TbNi2P2 (I4/mmm): theory against experiment

### Volume
| source | value | notes |
|---|---|---|
| DFT (PBEsol) | 13.58 Å³/atom | calculated |
| SevenNet-0 (machine-learned potential) | 14.15 Å³/atom | calculated |
| r2SCAN meta-GGA | 13.95 Å³/atom | calculated |
| expt. | 14.01 Å³/atom | diffraction |

### Lattice constant c
| source | value | notes |
|---|---|---|
| DFT (PBEsol) | 9.389 Å | calculated |
| expt. | 9.361 Å | diffraction |

### Lattice constant a
| source | value | notes |
|---|---|---|
| DFT (PBEsol) | 3.804 Å | calculated |
| expt. | 3.869 Å | - |